DFT-r2SCAN gives a Se$_{S}$ center in Pb$_{2}$STe (R$\bar{3}$m) (1/7 substitution) (remark: doubtful: it includes the strain energy of another functional's geometry) a substitution energy of -0.03 eV.
DFT-PBE gives the (11-20) surface of WMoN2 (P3m1) (8.8 Å film) an average nearest-neighbor distance of 1.993 angstrom, a distance between the top and bottom atomic planes of the slab of 7.682 angstrom and a minimum nearest-neighbour distance of 1.934 angstrom.
PBEsol+D3(BJ) predicts that a sheet of Bi3SbTe6 (Pm) (2 layers) (remark: doubtful) has an electron affinity χ of 4.51 eV.
DFT-PBEsol predicts that an Al$_{Zn}$ center in CuZn (R$\bar{3}$m) (1/16 substitution) has a substitution energy of -0.17 eV.
HSE06@PBE predicts that In$_{2}$SeS (100) (Pmn2$_{1}$) (8.2 Å thick film) has a computed band gap of 2.05 eV.
Measurements on TiSe2O6 (P21/c) find a volume of 13.75 Å³/atom (diffraction). DFT-PBEsol predicts that TiSe$_{2}$O$_{6}$ (P2$_{1}$/c) has an average volume per atom of 14.1 A^3/atom.
optB88-vdW gives a neutral Sb$_{Ga}$ center in In$_{2}$Ga$_{2}$P$_{3}$Sb (Cmm2) (relative to the pure elements, supercell of 32 atoms) (remark: doubtful: it includes the strain energy of another functional's geometry) a defect formation enthalpy ΔH$_{f}$ of 2.14 eV.
MACE-MPA-0 (machine-learned potential) gives the (010) surface of PdNiGeSi (Pmn21) (5.7 Å film) an E$_{surf}$ of 1.19 J m⁻².
DFT-PBEsol predicts that a P$_{O}$ center in TiO$_{2}$-II (1/16 substitution) has a total spin magnetic moment of the cell of 1 μB and a largest single-site spin moment (m$_{max}$) of 0.227 μB.
DFT (LDA) gives the (110) surface of zinc-blende CuCl (F-43m) (7.5 Å film) an electron affinity χ of 4.17 eV.
LAK gives TaNbO$_{4}$ (Pmmm) (remark: doubtful: it includes the strain energy of another functional's geometry) a formation energy per atom of -2.80 eV/atom.
DFT-r2SCAN predicts that a neutral Li$_{i}$ center in BaLiAgGeSe$_{4}$ (I$\bar{4}$) (periodic cell with 32 atoms) has a max. displacement of host atoms of 2.013 angstrom.